Calculated properties

L12 PtPd3, cell parameters taken from Pd3Fe by DFT (PBE) => density of states within about 0.2 eV of the Fermi level 1.884 states/eV per atom, mean Fermi velocity 2.788 10⁵ m/s
FeCo2Ni (P-6m2) by r2SCAN meta-GGA => density of states within about 0.2 eV of the Fermi level 0.783 states/eV per atom, mean Fermi velocity 3.429 10⁵ m/s, spin polarisation near the Fermi level -67.44 %, largest spin moment on one atom 2.724 μB
ReMoSe4, two-dimensional crystal by r2SCAN meta-GGA => density of states within about 0.2 eV of the Fermi level 0.462 states/eV per atom
Zr2NC (No. 166) by DFT (PBE) => density of states within about 0.2 eV of the Fermi level 0.250 states/eV per atom, mean Fermi velocity 8.167 10⁵ m/s
Pb2MnSr (No. 129) by SCAN => density of states within about 0.2 eV of the Fermi level 0.660 states/eV per atom, largest spin moment on one atom 4.007 μB
rock-salt BiHo, sheared by +4.5% between the [110] and [001] axes by DFT (PBE) => density of states within about 0.2 eV of the Fermi level 8.910 states/eV per atom, mean Fermi velocity 0.338 10⁵ m/s, spin polarisation near the Fermi level -96.06 %, largest spin moment on one atom 3.627 μB; vs measured: BiHo (Fm-3m): ordered moment = 10.3 μB (for Ho, give or take 0.6, at a low temperature, by neutron diffraction, on a single crystal)
Nb3NiZn (I4mm), +0.8% uniaxial strain along [100] by DFT (PBE) => density of states within about 0.2 eV of the Fermi level 0.699 states/eV per atom, energy relative to the unstrained cell 0.297 meV/atom, uniaxial stress, positive in tension 0.969 GPa
V2SeS (Pmmn) by DFT (PBEsol) => density of states within about 0.2 eV of the Fermi level 0.859 states/eV per atom
InVCSn (No. 156), at a pressure of 1.5 GPa by r2SCAN meta-GGA => density of states within about 0.2 eV of the Fermi level 0.513 states/eV per atom, mean Fermi velocity 4.082 10⁵ m/s, spin polarisation near the Fermi level 31.57 %, largest spin moment on one atom 1.655 μB
ordered Sn0.6Ge0.4 (No. 166) by r2SCAN+rVV10 => density of states within about 0.2 eV of the Fermi level 0.510 states/eV per atom
rammelsbergite (NiAs2) (No. 58), +0.8% biaxial strain parallel to (001) by DFT (PBEsol) => density of states within about 0.2 eV of the Fermi level 0.410 states/eV per atom, energy relative to the unstrained cell 1.129 meV/atom, mean in-plane stress, positive in tension 1.603 GPa
TaHfCN (No. 156) by DFT-LDA => density of states within about 0.2 eV of the Fermi level 0.670 states/eV per atom, mean Fermi velocity 3.222 10⁵ m/s
RuMoRbAs2 (No. 119), +2.4% [110] uniaxial strain by r2SCAN meta-GGA => density of states within about 0.2 eV of the Fermi level 0.570 states/eV per atom
Ni2PdTiSi4 (No. 6) by revPBE => density of states within about 0.2 eV of the Fermi level 0.558 states/eV per atom
ZnRhY2 (No. 123), (001) plane strained biaxially by +3%, remaining dimensions unchanged by r2SCAN meta-GGA => density of states within about 0.2 eV of the Fermi level 0.703 states/eV per atom
Ru2SrBaO6 (No. 44), at a pressure of 5 GPa by rev-vdW-DF2 => density of states within about 0.2 eV of the Fermi level 0.529 states/eV per atom, spin polarisation near the Fermi level -3.74 %, largest spin moment on one atom 1.106 μB
NbSi3CGe3 (No. 160) by DFT (PBE) => density of states within about 0.2 eV of the Fermi level 0.496 states/eV per atom
Al2In2AsSb3 (No. 44), at a pressure of 2 GPa by rSCAN => density of states within about 0.2 eV of the Fermi level 0.446 states/eV per atom
AgCa (No. 63), +0.5% biaxial strain parallel to (001) by r2SCAN meta-GGA => density of states within about 0.2 eV of the Fermi level 0.564 states/eV per atom, mean Fermi velocity 5.828 10⁵ m/s, energy relative to the unstrained cell 0.170 meV/atom, mean in-plane stress, positive in tension 0.277 GPa
C54-TiSi2, -1.5% biaxial strain parallel to (010) by r2SCAN meta-GGA => density of states within about 0.2 eV of the Fermi level 0.333 states/eV per atom, energy relative to the unstrained cell 9.528 meV/atom, mean in-plane stress, positive in tension -7.609 GPa
Ru2Gd (No. 227), -2.4% biaxial strain parallel to (001) by WC => density of states within about 0.2 eV of the Fermi level 1.075 states/eV per atom, spin polarisation near the Fermi level 10.37 %, largest spin moment on one atom 6.968 μB
CSi2 (No. 164), under uniaxial strain of +1.5% in the [11-20] direction, other dimensions fixed by GFN1-xTB (tight binding) (remark: doubtful: it relaxed to a cell whose proportions differ from the given one's by over 8%) => density of states within about 0.2 eV of the Fermi level 0.145 states/eV per atom, energy relative to the unstrained cell 2.022 meV/atom, uniaxial stress, positive in tension 3.193 GPa
rutile VO2 by optB88-vdW+U => density of states within about 0.2 eV of the Fermi level 0.610 states/eV per atom, spin polarisation near the Fermi level 100 %, largest spin moment on one atom 1.165 μB
NiPtMnRu (No. 47) by vdW-DF-cx => density of states within about 0.2 eV of the Fermi level 1.119 states/eV per atom, mean Fermi velocity 3.035 10⁵ m/s, spin polarisation near the Fermi level 31.81 %, largest spin moment on one atom 2.751 μB